DFT results

Within r²SCAN, Li2ScF5 (space group Immm) (at 6 GPa) is found to have an atomic volume of 12 Å3/atom.

Within SevenNet-0 (machine-learned potential), Ba2SrIn2O6 (space group C2/m) is found to have an atomic volume of 20 Å3/atom.

Within BLYP, Sr₂ScLaIr (space group P4/mmm) is found to have an atomic volume of 39 Å3/atom.

Within GGA-PBEsol, ZrSeH₂ (space group R3m) is found to have an atomic volume of 12 Å3/atom.

Within WC, Y₃Lu₃Al₂O₂ (space group Fmmm) is found to have an atomic volume of 20 Å3/atom.

Within HSE, Nb₂WCN₂ (space group Pm) is found to have an atomic volume of 11 Å3/atom.

Within r²SCAN, Rb₂LiOCl (space group P4/mmm) is found to have an atomic volume of 24 Å3/atom.

SrPtSn₃ (space group Fmm2) was studied in optB88-vdW, where its atomic volume equals 28 Å3/atom.

Within SevenNet-l3i5 (machine-learned potential), InGaPSb (space group P3m1) is found to have an atomic volume of 28 Å3/atom.

Within PET-MAD-S 1.6 (machine-learned potential), CsKCd₂As₂ (space group C2/m) is found to have an atomic volume of 32 Å3/atom.

B2 MgSc was studied in GGA-PBEsol, where its atomic volume equals 23 Å3/atom.

C₂N₂ (cyanogen) (space group Pbca) (at 4 GPa) was studied in MACE-MPA-0+D3(BJ) (machine-learned potential) (remark: doubtful: it relaxed to a cell whose proportions differ from the given one's by over 8%), where its atomic volume equals 13 Å3/atom.

Within vdW-DF3-opt1, Ti2PtS4Se2 (space group P3m1) is found to have an atomic volume of 20 Å3/atom.

rutile SnO2 (space group P42/mnm) (+0.75% biaxial strain in the (100) plane) was studied in WC, where its atomic volume equals 12 Å3/atom. In the lab, unstrained SnO2 (P42/mnm) shows a volume of 11.91 Å³/atom (diffraction).

ScTiAu4Al2 (space group P4/mmm) was studied in HSE, where its atomic volume equals 17 Å3/atom.

N₂H₈AtCl (space group F4̄3m) (at 1.5 GPa) was studied in PET-MAD-S 1.6 (machine-learned potential), where its atomic volume equals 11 Å3/atom.